CuHf2Nb2 (#139) by OFR2 -> calculated band gap 0.0 eV
CsMgBr3 (P63/mmc), on the lattice of CsMgI3 by vdW-DF-cx -> calculated band gap 3.9 eV
Co2Mg6Ni3Rh (#71), +2% biaxial strain in the (001) plane, other dimensions held by HSE06 -> calculated band gap 0.0 eV
MgPtPdSn (F-43m), on the lattice of MgPtPdAl by HSEsol -> calculated band gap 0.0 eV
Be2F5Rb (#5) by PBEsol+D3(BJ) -> calculated band gap 7.4 eV
CaPbS2 (#166) by GLLB-SC -> calculated band gap 3.2 eV
SnS (Cmc21), -1.5% biaxial strain in the (001) plane by MS0 -> calculated band gap 1.1 eV; vs measured: unstrained SnS (orthorhombic, Pnma): band gap 1.08 eV (single crystal, 300 K, indirect, optical absorption)
TiRh7 (Fm-3m), +1% biaxial strain in the (001) plane by r2SCAN+SOC -> calculated band gap 0.0 eV
ZnSe (P42/mnm) by HSE06 -> calculated band gap 2.6 eV; vs measured: ZnSe (F-43m): band gap 2.82 eV
Cu3SbSe4 (I-42m) by HISS (remark: doubtful) -> calculated band gap 0.3 eV; vs measured: band gap 0.31 eV (298 K)
SrMg3Cu2 (P6/mmm), on the lattice of SrMg3Ag2 by HSE12 -> calculated band gap 0.0 eV
Br6F3Lu2Y (#12) by HSE06+D3(BJ) -> calculated band gap 4.8 eV
LiH (lithium hydride) (#160), -4.5% biaxial strain in the (0001) plane, other dimensions held by TPSSh -> calculated band gap 4.3 eV
Ag4RhCu (I422) by HSE06 -> calculated band gap 0.0 eV
Ag4GeS6Si (#8) by revTPSS -> calculated band gap 0.2 eV
Al3AsGa2P4 (#44), at 4 GPa by RS-DDH -> calculated band gap 2.1 eV
CaTa2O6 (calcium metatantalate) (#123) by r2SCAN -> calculated band gap 2.2 eV; vs measured: CaTa2O6 (phase not stated): band gap 4.0 eV
AsGa3PSb (#8) by HSE06 -> calculated band gap 0.4 eV
RbCrSe2 (R3m) by PBEsol -> calculated band gap 0.9 eV
YVO4 (yttrium vanadate) (#13), on the lattice of InVO4 by r2SCANh -> calculated band gap 3.3 eV; vs measured: unstrained YVO4 (I41/amd): band gap 3.8 eV
AgSeTl (#62), -1.6% biaxial strain in the (010) plane by HSE06 -> calculated band gap 1.0 eV
Cl6CsPbTl (#149) by HISS -> calculated band gap 3.5 eV
KScIn2Br6 (R3) by HSE06 -> calculated band gap 3.7 eV
Cu5V (#65) by HSE06 (remark: not the ground state; doubtful: the cell isn't fully relaxed) -> calculated band gap 0.0 eV
Sc2SiGeSe6 (R3) by PBE0 -> calculated band gap 2.7 eV
CsLiMgO2 (C2/m) by DD-RSH-CAM -> calculated band gap 6.8 eV
Al2Ni3PdZr2 (#156) by r2SCAN -> calculated band gap 0.0 eV
GaLu2 (#139) by PBEsol+SOC -> calculated band gap 0.0 eV
InAlS2 (P-1) by r2SCAN -> calculated band gap 0.6 eV
AgAlGa2La (#119) by HSE06 -> calculated band gap 0.0 eV
TaAs2 (tantalum diarsenide) (#2) by LAK -> calculated band gap 0.0 eV
Na2Se4SnZr (#10) by HSE06 -> calculated band gap 0.2 eV